First-principles data

compound, space group, case, theory, theoretical bandgap energy [eV], expt.
MgCN₂, R3̄m, -2% uniaxial strain parallel to [0001], GW (G0W0 from PBE), 6.18, -
Be₃Hg₃SeTe₅, P3m1, -1% uniaxial strain parallel to [0001], MN12-SX, 0.48, -
Ca₄Ni₄Al, C2/m, "(010) biaxial strain, ε = +0.75%", HSE, 0.00, -
NbMoWSSe₅, Cm, "(001) biaxial strain, ε = +3.6%", HSE06+D3(BJ), 0.00, -
ordered Ga₂CS₀.₅Se₀.₅, I4̄, -, M06-SX, 2.35, -
SnB₂MoO₆, R3̄, -, PBEsol+DMFT, 0.35, -
TaZrC2, C2/m, -, r²SCAN, 0.00, -
B2 CsBr, -, "(110) biaxial strain, ε = -2.4%", HSE, 5.57, unstrained CsBr (Pm-3m): band gap 7.3 eV
Ti₆C₅S, C2/m, at a pressure of 9 GPa, HSE, 0.00, -
CuSn, I4/mmm, -, HSE, 0.00, -
1T-TiS2, P-3m1, +1.5% shear strain between [1-100] and [11-20], v2-sregTM, 0.00, "TiS2 (P-3m1): band gap 0.3 eV (give or take 0.1, an indirect gap, at an unstated temperature, by angle-resolved photoemission, on a nearly stoichiometric sample)"
Mg₆Te₅Se, C2/m, under +2.4% shear between [001] and [010], r²SCAN, 0.96, -